Formula  Space group  System  Functional  Calculated band gap [eV]  measured
alpha-VAg3O4  -  -  HSE06  2.17  -
α-SnSe  Pnma  -  GW (G0W0@PBE)  0.78  band gap 0.9 eV (approximate)
HI  No. 36  -  GLLB-SC  4.98  -
cementite (Fe3C)  -  +2% strain applied along the [001] axis  LDA  0.00  unstrained Fe3C (Pnma): band gap 0 eV (a metal, no gap)
SnSi5Ge6  C2  +1% biaxial strain in the (010) plane  HSE06@PBE  0.83  -
IrPtNi2Si4  Pm  -1.2% biaxial strain in the (100) plane  RPBE  0.00  -
MgZn3S2Se2  Pm  -  HSE06+D3(BJ)  2.71  -
ordered Ge0.25Si0.75O2  No. 5  (100) in-plane biaxial strain of -2.4%  HSE06@PBE  6.75  -
ZnSiN2  No. 160  under biaxial strain of +1.6% in the (0001) plane, other dimensions fixed  HSE06@PBE  2.00  -
ZrSiGeO6  No. 3  -  HSE06@PBE  6.26  -
Ge2N2O  Cmc21  -  rSCAN  3.01  -
ZnSnO2  No. 8  -  PBE+D3(BJ)  1.19  -
MoNbTa2P4  No. 156  -  rSCAN  0.00  -
PbBr2  -  sheet  PBE0@PBE  4.34  -
ordered GaP0.2As0.8  No. 82  (001) in-plane biaxial strain of +1.5%  GW (G0W0@PBE)  0.94  unstrained GaP0.2As0.8 (alloy, F-43m): band gap 1.62 eV (300 K)
Al2InScO6  No. 164  +2% strain applied along the [11-20] axis  LAK  3.80  -
Al3GaAs2Sb2  No. 156  -  PBE  0.00  -
ZnCdAsCl  No. 156  -  optB88-vdW  0.00  -
KHS  No. 11  -  PBEsol+D3  3.30  -
beta-LiAl  Fd-3m  +2% biaxial strain in the (111) plane  LDA (VWN)  0.00  unstrained LiAl (NaTl type, Fd-3m): band gap 0 eV (metallic, no gap)
IrCoMo6  No. 200  (111) in-plane biaxial strain of +0.75%  PW91  0.00  -
PtRb2F6  No. 164  applied [11-20]–[1-100] shear of +0.75%  r2SCAN  3.24  -
LuLaO3  No. 167  pressure: 12 GPa  HSE06@PBE  6.42  LuLaO3 (Pnma): optical gap 5.6 eV (at an unstated temperature, on a single crystal)
PtHfSe3Te  -  sheet, -0.8% in-plane biaxial strain  LDA  0.00  -